{"compound": "sulvanite-type Cu3TaSe4", "space_group": "P-43m", "method": "PET-OMAD-S+D3(BJ) (machine-learned potential)", "volume [Å³/atom]": 20}
{"compound": "ordered Hf₀.₅Ti₀.₅Se₂", "space_group": "P2₁/m", "method": "PBE", "volume [Å³/atom]": 22}
{"compound": "Mo1 Nb1 O10 V1 W1", "space_group": "Pmm2", "method": "CHGNet 0.3.0 (machine-learned potential)", "volume [Å³/atom]": 14}
{"compound": "germanium", "method": "PBEsol", "volume [Å³/atom]": 23, "experimental value": "volume = 22.63 Å³/atom (298 K, diffraction)"}
{"compound": "B2 Fe1 Ni1", "space_group": "Pmn2₁", "method": "PET-OMat-S (machine-learned potential)", "volume [Å³/atom]": 8}
{"compound": "Br3 Cs1 Zr1", "space_group": "P6₃/mmc", "method": "PBEsol", "volume [Å³/atom]": 31}
{"compound": "LiC6", "space_group": "P6/mmm", "method": "PBE", "volume [Å³/atom]": 9}
{"compound": "TeSe5", "space_group": "C2", "method": "r2SCAN+D3(BJ)", "volume [Å³/atom]": 28}
{"compound": "CaSiO3", "space_group": "R-3c", "method": "PBE+D3", "volume [Å³/atom]": 14, "experimental value": "CaSiO3 (P-1): volume = 13.23 Å³/atom (diffraction)"}
{"compound": "KNaNb2O6", "space_group": "R3", "method": "RPBE", "volume [Å³/atom]": 13}
{"compound": "Ge2 Pb1 Se4 Sn1", "space_group": "P4/mmm", "method": "PBEsol", "volume [Å³/atom]": 25}
{"compound": "IrCo3Ru2", "space_group": "P-3m1", "method": "PBEsol", "volume [Å³/atom]": 12}
{"compound": "Ge1 Hf2 O8 Si1", "space_group": "Immm", "method": "PBE", "volume [Å³/atom]": 11}
{"compound": "Ge5Si3C2", "space_group": "R3m", "method": "PBEsol", "volume [Å³/atom]": 17}
{"compound": "Ge2 O8 Si1 Sn1", "space_group": "P1", "method": "MACE-MPA-0 (machine-learned potential)", "volume [Å³/atom]": 18}
{"compound": "Bi1 La1 Sr1", "space_group": "I4/mmm", "method": "PBE", "volume [Å³/atom]": 37}
{"compound": "Ag1 Cs1 F6 Ti1 Tl1", "space_group": "F4̄3m", "method": "PBE", "remark": "doubtful", "volume [Å³/atom]": 18}
{"compound": "Al1 Co8 Nb3", "space_group": "C2/m", "method": "MACE-MPA-0 (machine-learned potential)", "volume [Å³/atom]": 12}
{"compound": "Hf1 Nb1 Te6 Zr1", "space_group": "Cm", "method": "PBE+D3(BJ)", "volume [Å³/atom]": 27}
{"compound": "indium(I) chloride", "space_group": "Cmcm", "method": "r2SCAN", "volume [Å³/atom]": 29, "experimental value": "InCl (P213): volume = 29.56 Å³/atom (diffraction)"}
{"compound": "ordered Si₀.₃₇₅Ge₀.₆₂₅", "space_group": "P4̄3m", "method": "r2SCAN", "volume [Å³/atom]": 22}
{"compound": "C3 Nb1 Si2", "space_group": "Cmc2₁", "method": "MACE-MPA-0 (machine-learned potential)", "volume [Å³/atom]": 12}
{"compound": "Mg2Sn2As3", "space_group": "R3m", "method": "PBE", "volume [Å³/atom]": 24}
{"compound": "ordered Sn₀.₅Ge₀.₅", "space_group": "F4̄3m", "method": "PBEsol", "volume [Å³/atom]": 29}